We ran PET-OMAD-S (machine-learned potential) on Cu₄AgAs₃S₄ (space group Pm) (at a pressure of 2 GPa) and found that its volume is 18.1 Å³/atom.

When Ag2Al2Se3Te (space group C2) is calculated with GGA-PBE, the volume is 26.7 Å³/atom.

In the lab, CaSnO3 (R-3) at ambient pressure shows a volume of 13.29 Å³/atom (diffraction). When ilmenite-type calcium stannate (at a pressure of 6 GPa) is calculated with PET-MAD-S 1.6 (machine-learned potential), the volume is 12.8 Å³/atom.

When ZrTiO4 (space group I-4m2) (-1% biaxial strain in the (001) plane) is calculated with GGA-PBEsol, the volume is 12.7 Å³/atom.

In experiments on Ti (P63/mmc) at ambient pressure, the volume is 17.64 Å³/atom (diffraction). When omega-phase titanium (at a pressure of 4 GPa) is calculated with PET-OMAD-S (machine-learned potential), the volume is 15.9 Å³/atom.

We ran GGA-PBEsol on In₈P₇As (space group Fmm2) ((001) plane strained biaxially by +2%) and found that its volume is 26.2 Å³/atom.

We ran GGA-PBEsol on ZrSn3O8 (space group I-42m) and found that its volume is 11.4 Å³/atom.

In the lab, unstrained NiCl2 (R-3m) shows a volume of 20.31 Å³/atom (diffraction). We ran LDA on CdCl2-type nickel chloride ((0001) plane strained biaxially by +1%) and found that its volume is 18.2 Å³/atom.

When Hf2ZrMoN4 (space group P3m1) (at 5 GPa) is calculated with PET-OMat-S (machine-learned potential), the volume is 11.5 Å³/atom.

Measurements on BaGeP2O8 (C2/m) find a volume of 12.95 Å³/atom (293 K, diffraction). We ran CHGNet 0.3.0 (machine-learned potential) on yavapaiite-type BaGeP2O8 (space group C2/m) and found that its volume is 13.6 Å³/atom.

We ran PET-OMat-S (machine-learned potential) on NbTa₂Si₆ (space group C222) ((100) plane strained biaxially by -1.6%) and found that its volume is 14.4 Å³/atom.

Experimentally, NiTiO3 (R-3) has a volume of 10.08 Å³/atom (diffraction). We ran rigid-ion Morse (force field) on LiNbO3-type nickel titanate and found that its volume is 10.2 Å³/atom.

When Al₂CuPd₄Li (space group R3̄m) is calculated with PET-OMat-S (machine-learned potential), the volume is 13.8 Å³/atom.

We ran SevenNet-l3i5 (machine-learned potential) on Al₃Ag (space group C2/m) ((001) plane strained biaxially by -1.6%) and found that its volume is 16.8 Å³/atom.

When SnAu₃ (space group P6̄m2) is calculated with GGA-PBE, the volume is 19.8 Å³/atom.

When strontium hafnate (space group R3m) is calculated with GGA-PBE (remark: doubtful), the volume is 14.1 Å³/atom.

Experimentally, HgAl2Se4 (I-4) at ambient pressure has a volume of 24.99 Å³/atom (diffraction). When defect chalcopyrite HgAl2Se4 (space group I-4) (at 2 GPa) is calculated with PET-OMAD-S+D3(BJ) (machine-learned potential), the volume is 23.1 Å³/atom.

As measured, unstrained MoN (P63mc) has a volume of 10.01 Å³/atom (diffraction). When δ-molybdenum mononitride (space group P6₃mc) ((0001) plane strained biaxially by -2%) is calculated with GGA-PBEsol, the volume is 9.5 Å³/atom.

We ran PET-OMAD-S (machine-learned potential) on TiHfC (space group R3m) ((101̄0) plane strained biaxially by +1.5%) and found that its volume is 14.8 Å³/atom.

We ran rev-vdW-DF2 on Nb₃Mo₃CN₅ (space group P4mm) and found that its volume is 10.5 Å³/atom.

When NbZr₂Hf₂N₅ (space group R3m) ((0001) plane strained biaxially by -4.5%) is calculated with r²SCAN, the volume is 11.0 Å³/atom.

Experimentally, GeSe (Pnma) has a volume of 22.57 Å³/atom (diffraction). We ran GGA-PBE on rocksalt germanium selenide (space group Fm3̄m) and found that its volume is 22.6 Å³/atom.

When Nb₂Ta₃C₅ (space group Cm) (+1% uniaxial deformation along [001]) is calculated with SevenNet-l3i5 (machine-learned potential), the volume is 11.8 Å³/atom.

We ran rigid-ion Morse (force field) on GeSi₃O₈ (space group C2) and found that its volume is 14.5 Å³/atom.

We ran r²SCAN on AlScLa₂O₆ (space group C2/m) ((100) plane strained biaxially by -1.5%) and found that its volume is 11.9 Å³/atom.

We ran GGA-PBEsol on ditantalum nitride (space group I4₁/amd) and found that its volume is 13.0 Å³/atom.

As measured, LaScO3 (Pnma) has a volume of 13.31 Å³/atom (diffraction). When LaScO3 (space group P21/m) is calculated with MACE-MPA-0 (machine-learned potential), the volume is 16.3 Å³/atom.

Experiment gives unstrained SnO2 (P42/mnm) a volume of 11.91 Å³/atom (diffraction). We ran PET-MAD-S 1.6+D3(BJ) (machine-learned potential) on tetragonal rutile tin dioxide ((110) plane strained biaxially by +1.5%) and found that its volume is 12.3 Å³/atom.

We ran EAM (force field) on FePdNi2 (space group R3m) and found that its volume is 12.2 Å³/atom.

When Ru2Ge3 (Pbcn) is measured, the volume is 15.11 Å³/atom (diffraction). When Ru2Ge3 (space group P-3m1) is calculated with GGA-PBE, the volume is 16.1 Å³/atom.

When La₄N₂O₃ (space group P6̄m2) (at a pressure of 1.5 GPa) is calculated with GGA-PBE, the volume is 18.1 Å³/atom.

We ran PET-OMat-S (machine-learned potential) on GaAl2 (space group I4/mmm) (+0.8% uniaxial strain along [100]) and found that its volume is 17.1 Å³/atom.